Task: estimate the r²SCAN+rVV10 result for FeNaS2 (R-3m, No. 166).
Answer: volume 18 Å³ per atom
In the lab, FeNaS2 (I222) shows a volume of 22.84 Å³/atom (diffraction).

Q: What does PBE+U give for FeO3V (R3c, No. 161)?
A: The density is 4.91 g/cm³.

Q: What does r²SCAN give for elemental silicon (P4_12_12, No. 92)?
A: The net magnetic moment is 0.0 μB per atom.

Task: estimate the r²SCAN result for CaF11LiZr2 (C2/m, No. 12).
Answer: density 3.40 g/cm³, energy above competing phases 38 meV/atom and cohesive energy 5.60 eV/atom

Q: What does r²SCAN give for AsNiSb (Pmn2_1, No. 31)?
A: The formation energy is -0.2 eV per atom.

Task: estimate the r²SCAN+U result for LiMnF4 (P21212).
Answer: formation energy -2.9 eV per atom

Q: What does GGA-PBE give for BFe2Ni (Pnma, No. 62)?
A: The density is 7.74 g/cm³, the energy above competing phases is 49 meV/atom, the cohesive energy is 5.42 eV/atom and the states at Fermi level is 0.80 per eV per atom.

Q: What does r²SCAN+U give for barium manganese tetrafluoride (Cmc2_1, No. 36)?
A: The calculated least direct gap is 4.18 eV.